Within DFT-r2SCAN, tetragonal intermetallic SrLa2YRu in P4/mmm, No. 123 is found to have a Re ε_r at 633 nm wavelength of 0.72 and an imaginary relative permittivity (2nk) at 633 nm of 13. orthorhombic intermetallic Sc2HfZn2 in Cmcm, No. 63 was studied in DFT-r2SCAN, where its ratio of absorption cross-section to particle volume for a small sphere suspended in water at wavelengths of 400 to 700 nm equals 16 μm²/μm³ and its ratio of absorption cross-section to particle volume for a small sphere suspended in water at wavelengths of 700 to 1350 nm equals 5.4 μm²/μm³. cubic Cs8BeZr6Br20 (cesium beryllium zirconium bromide) in Fm-3m, No. 225 was studied in r2SCAN+rVV10, where its Cs 5p electron count per atom (filled states) equals 6.0, its Cs 5p-band center vs. VBM (occupied states) equals -8.75 eV, its Zr 4d electron count per atom (filled states) equals 2.9, its Zr 4d-band center vs. VBM (occupied states) equals -2.24 eV, its Br 4p electron count per atom (filled states) equals 5.5 and its Br 4p-band center vs. VBM (occupied states) equals -3.63 eV. orthorhombic intermetallic RhZn2 in Fddd, No. 70 was studied in DFT-r2SCAN, where its E_f equals -0.38 eV/atom. Within r2SCAN+rVV10, monoclinic GaY4Te2S in P2/m, No. 10 is found to have a plasma frequency of 3.24 eV, a r.m.s. Fermi speed of 5.21 ×10⁵ m/s, a product of electrical resistivity ρ and carrier mean free path λ of 25.7 ×10⁻¹⁶ Ω m², a minimum plasma energy ħω_p of 2.67 eV, a largest intraband plasma frequency of 3.53 eV and an electrical resistivity times electron mean free path (ρ·λ) for transport along the best axis of 21.1 ×10⁻¹⁶ Ω m². Within DFT-r2SCAN, monoclinic intermetallic La4NiGa in C2/c, No. 15 is found to have a free-carrier plasma energy without interband screening of 2.30 eV, a lowest of the three principal unscreened plasma energies of 2.11 eV, a lowest plasmon energy of 11.22 eV, a plasmonic FOM (−Re ε/Im ε) at 633 nm of 0.36, a solar absorptance α_s (opaque) of 36 % and a T_vis of a 10 nm film of 23 %. Within DFT-r2SCAN, Y8Ag2Ga in C2/m is found to have a volume of 28.0 A^3/atom. gamma′-tetrairon nitride was studied in DFT-r2SCAN, where its spontaneous magnetization equals 2.33 T and its P(E_F) equals -60 %. In the lab, it shows a saturation magnetisation of 1.8 T (γ', 298 K). tetragonal intermetallic FeCo2Ir in P4/mmm, No. 123 was studied in DFT-r2SCAN, where its bulk modulus B equals 228 GPa. Within DFT-r2SCAN, orthorhombic zinc indate in Pnma, No. 62 is found to have an electron m* (∥ a) of 0.22 m₀, an electron effective mass along [001] of 0.25 m₀ and an electron effective mass m_e* along the b direction of 0.25 m₀. Within DFT-r2SCAN, CoNi3Pt in P21/m is found to have a Fermi-level DOS projected onto Co 3d orbitals (per eV per Co atom) of 0.89, a Fermi-level DOS projected onto Ni 3d orbitals (per eV per Ni atom) of 1.31 and a Fermi-level DOS projected onto Pt 5d orbitals (per eV per Pt atom) of 0.73. BaPd6Ge4 in P-6m2 was studied in DFT-r2SCAN (remark: metallic, and in good metals electrons carry most of the heat), where its K/G equals 3.45, its longitudinal wave speed c_L equals 4.37 km s⁻¹, its S-wave velocity V_S equals 2.00 km s⁻¹, its v_m equals 2.25 km s⁻¹, its characteristic Debye temperature Θ equals 259 K and its amorphous limit of the lattice thermal conductivity equals 0.70 W/m·K. Within DFT-r2SCAN, SrCa3Zn in P21/m is found to have an E_f of -0.05 eV/atom. BiSAt in P21/m was studied in r2SCAN+rVV10 shifted to the HSE06 gap, where its computed absorption onset relative to the band gap equals 0.22 eV, its photon energy hν at the 10 per micron onset of direct absorption equals 2.35 eV, its α_dir(589 nm) equals 1.0 per μm and its maximum theoretical PV efficiency for a 0.5-micrometer-thick absorber (direct absorption only) equals 18.7 %. Within DFT-r2SCAN, monoclinic BeRaSiO4 in Cm, No. 8 is found to have a principal EFG component V_zz at the Si site of 0.181 ×10²¹ V/m² and an EFG asymmetry parameter η at the Si site of 0.88. Within DFT-r2SCAN, orthorhombic Zr6AgC4 (zirconium silver carbide) in Cmcm, No. 63 is found to have a Re ε_r at 633 nm wavelength of 3.9 and an imaginary relative permittivity (2nk) at 633 nm of 13. cubic ordered Cd0.25Zn0.75S in P-43m, No. 215 was studied in r2SCAN + SOC, where its r2SCAN band gap with spin-orbit coupling equals 2.28 eV. As measured, Cd0.25Zn0.75S (alloy, P63mc) has a band gap of 3.2 eV (film, optical absorption). Within DFT-r2SCAN, tetragonal intermetallic Mg2IrAu in I4/mmm, No. 139 is found to have a free-carrier plasma energy without interband screening of 6.51 eV, a lowest of the three principal unscreened plasma energies of 6.09 eV, a lowest plasmon energy of 16.12 eV, a plasmonic FOM (−Re ε/Im ε) at 633 nm of 0.51, a solar absorptance α_s (opaque) of 33 % and a T_vis of a 10 nm film of 26 %. orthorhombic BaEr2NiO5 (barium erbium nickel oxide) in Immm, No. 71 was studied in r2SCAN+U, where its shortest Ni–O bond length equals 1.87 Å, its shortest Er–O bond length equals 2.22 Å and its shortest Ba–O bond length equals 2.85 Å. Within DFT-r2SCAN, orthorhombic intermetallic ZrCuGa in Imm2, No. 44 is found to have a C44 of 85.2 GPa, a C55 of 90.7 GPa and a C66 of 85.6 GPa. orthorhombic KNd2CuS4 (potassium neodymium copper sulfide) in Cmcm, No. 63 was studied in r2SCAN shifted to the HSE06 gap, where its refractive index along the a axis at 589 nm equals 2.56, its refractive index n_b at 589 nm equals 2.46 and its refractive index along the c axis at 589 nm equals 2.65. Within DFT-r2SCAN, CoGaGe in F-43m is found to have an average Bader volume of Co of 13.2 Å^3, an average Bader volume of Ga of 13.7 Å^3 and an average Bader volume of Ge of 16.7 Å^3. Within DFT-HSE06, cubic PtAsTe in P2_13, No. 198 is found to have a computed bandgap energy of 0.00 eV. V2SbO6 in P42nm was studied in r2SCAN+U, where its principal EFG component V_zz at the Sb site equals 5.58 ×10²¹ V/m², its EFG asymmetry parameter η at the Sb site equals 0.42, its magnitude of e²qQ/h at the Sb site equals 73.3 MHz and its highest NQR transition frequency for Sb equals 21.3 MHz.